DFT results

formula & symmetry & case & theory & remark & Debye temperature from elastic wave velocities [K] & measured \\
\hline
Ga₆P₃As₂Sb & No. 1 & - & MACE-MPA-0+D3(BJ) (machine-learned potential) & - & 333.7 & - \\
NaLiHg & No. 187 & constrained to the NaAuHg lattice & PBE & - & 145.2 & - \\
HfTaNb₂C₄ & No. 65 & - & PBE & - & 639.3 & - \\
Ga4AlP3As2 & Cm & - & GFN1-xTB (tight binding) & - & 348.8 & - \\
Na2SnO3 & Cmcm & - & PBEsol & - & 352.9 & - \\
Zr₃Hf₃N₈ & No. 44 & - & PBE & - & 466.4 & - \\
InAlSb₂ & No. 115 & - & PBEsol & - & 231.4 & - \\
Y₂Sc₅GaN₈ & No. 123 & - & r2SCAN & - & 757.1 & - \\
GaAlAsSb & No. 156 & - & PBE+D3 & - & 301.7 & - \\
In₅P₂As₃ & No. 44 & - & PET-MAD-S 1.6 (machine-learned potential) & - & 248.0 & - \\
TaNbO₄ & No. 47 & - & PBEsol & - & 526.9 & - \\
NbCo₃ & No. 221 & constrained to the NbRu₃ lattice & PBEsol & - & 364.8 & - \\
cubic perovskite potassium bismuthate & No. 221 & at 2 GPa & PBEsol & - & 451.0 & - \\
silver(I) sulfide & No. 63 & - & PBE & - & 138.5 & Ag2S (α, monoclinic, P21/c): Debye temperature 70 K \\
BAl₃Sb₂As₂ & No. 38 & - & PBEsol & - & 341.4 & - \\
strontium disilicide & No. 164 & - & WC & - & 368.3 & SrSi2 (P4332): Debye temperature 380 K (polycrystal, from elastic constants, quoted from Hashimoto et al.) \\
In₂GaAl₂P₅ & No. 8 & - & MACE-MPA-0 (machine-learned potential) & - & 377.3 & - \\
hexagonal diamond Si & P63/mmc & - & r2SCAN+rVV10 & doubtful & 652.2 & Si (3-layer polytype, Fd-3m): Debye temperature 625 K (calorimetric, fitted where Cm = half of 3R) \\
ZrO2 & Pca21 & - & PBEsol & - & 614.5 & - \\
In3Ga2AlSb6 & C222 & - & PBEsol & - & 220.7 & - \\
Co₂FeGa & No. 225 & - & r2SCAN & - & 511.3 & - \\
BGaAl₂Sb₄ & No. 8 & - & PET-MAD-S 1.6 (machine-learned potential) & - & 303.6 & - \\
Li₂Ag & No. 191 & - & PBE & - & 238.1 & - \\
δ′-niobium mononitride & - & - & LDA & - & 766.4 & NbN (hexagonal epsilon-NbN, P63/mmc): Debye temperature 738 K (ceramic, 300 K, from elastic constants, ultrasonic interferometry) \\